Computed values

SbCoO2S (space group Pmm2) / rev-vdW-DF2 (remark: not the ground state) / magnetization M 0.46 μB per atom
β-Pd3Mg (space group Pm-3m) / revPBE / average volume per atom 16.0 Å³/atom
GeO6S2 (space group P21/c) / DFT (r2SCAN) / average volume per atom 13.0 Å³/atom
Co3Ge2SiTi3 (space group P-62m), +1% biaxial strain in the (0001) plane / DFT (PBEsol) (remark: doubtful: the average over energy may be far from the value at the Fermi level itself, and can even change the other way) / D(E) averaged from about 0.2 eV below to about 0.2 eV above E_F 0.895 states/eV per atom
ordered GeS0.125Se0.875 (space group Pm), +1.5% biaxial strain in the (001) plane / LDA+SOC / calculated band gap 0.78 eV
KLaO6SrTe (space group F-43m) / hybrid DFT (HSE06) / calculated band gap 4.72 eV
O6Si2Sn (space group C2), +3% uniaxial strain along [100] / hybrid DFT (HSE06) / calculated band gap 5.20 eV
Sr2HfTiO6 (space group Pmm2) / DFT (PBEsol) (remark: doubtful) / hole conductivity effective mass (directional harmonic mean) 1.317 m₀
K2SnCSiO7 (space group P21/m) / DFT (PBEsol) / average K-site bond length (6 nearest neighbors) 2.704 Å
A15 trichromium silicide, at 4 GPa / SevenNet-0 (machine-learned potential) / average volume per atom 11.3 Å³/atom [observed: Cr3Si (Pm-3n) at ambient pressure: volume = 11.81 Å³/atom (diffraction)]
ordered ScGa0.5Al0.5S3 (space group R3), -2% uniaxial strain along [0001] / DFT (PBEsol) / average transverse strain 0.564 %
CrSe2 (space group P-3m1) / rVV10 / unit-cell parameter a 3.555 Å / cell parameter along the c axis 5.719 Å / crystal density 5.569 g/cm³ / mean nearest-neighbour (NN) spacing 2.514 Å [observed: a = 3.399, c = 5.915 Å (octahedral coordination)]
ordered PdGe0.25Si0.75 (space group Pm), +2.4% biaxial strain in the (001) plane / LAK / D(E) averaged from about 0.2 eV below to about 0.2 eV above E_F 0.218 states/eV per atom
Cu2ZnSnS4 (space group I-42m), +1% uniaxial strain along [001] / MACE-MPA-0 (machine-learned potential) / E(ε) − E(0) 0.247 meV atom⁻¹ / uniaxial tensile stress (negative in compression) 0.396 GPa
MoNb (space group Cmmm) / BLYP / D(E) averaged from about 0.2 eV below to about 0.2 eV above E_F 0.670 states/eV per atom / average Fermi velocity 7.333 10⁵ m/s
MoS8Sn3 (space group R-3m), -2.4% biaxial strain in the (11-20) plane / DFT (PBE) / strain perpendicular to the (11-20) plane 1.675 %